Simulation summary

monoclinic aluminum niobate; DD-RSH-CAM with spin-orbit coupling; theoretical band gap 6.62 eV
GeAsSe (space group Pnna); r2SCAN+rVV10; energy of formation -0.20 eV/atom
TlSc4S3 (space group P63/mmc); r2SCAN; net moment 0.00 μB/atom
ZrSiTe (space group P4/nmm); r2SCAN+rVV10; volume 22.4 Å³/atom; vs measured: volume 21.66 Å³/atom (295 K, diffraction)
Zr6Sb2N(20-3) surface (space group C2/m, monoclinic); r2SCAN; work function 3.79 eV
TaZr3C4 (space group Pm-3m, cubic); r2SCAN; shear modulus 197 GPa; Young's modulus 470 GPa
ScBi6Y17O36 (space group P1, triclinic); r2SCANh; theoretical band gap with spin-orbit coupling 3.35 eV; density 6.12 g/cm³; energy above competing phases 108 meV/atom
Al15TiW8O48 (space group P312); r2SCAN; energy of formation -2.82 eV/atom
Hg4MgTe5 (space group I-4, tetragonal), neutral point defect v(Hg); r2SCAN+rVV10; change of the net moment by a vacancy 0.00 μB
BeZnGe2N4 (space group Pc, monoclinic); r2SCAN+rVV10; energy of formation -0.59 eV/atom
silver thioarsenate (space group Pmn21, orthorhombic), point defect Mn(As); r2SCAN, against HSE06's band edges; defect's donor level, below the conduction-band bottom 1.27 eV; defect's acceptor level, above the valence-band top 1.15 eV; defect's deepest level, from the nearer band edge 0.41 eV
silver(III) oxide(101) surface (space group Fdd2, orthorhombic); r2SCAN (remark: may be polar); surface energy 0.87 J/m2